DFT results

| Crystal | Space group | Case | experimental value | Functional | Result |
|---|---|---|---|---|---|
| hexagonal tungsten carbide | P-6m2, hexagonal | +0.8% uniaxial strain along [0001] | unstrained WC (P-6m2): volume = 10.38 Å³/atom (diffraction) | rev-vdW-DF2 | volume 10.4 Å³ per atom |
| Al3PAs2 | I4/mmm, tetragonal | - | - | GGA-PBEsol | lowest optical phonon at the zone centre (negative if imaginary) 50.05 cm⁻¹ |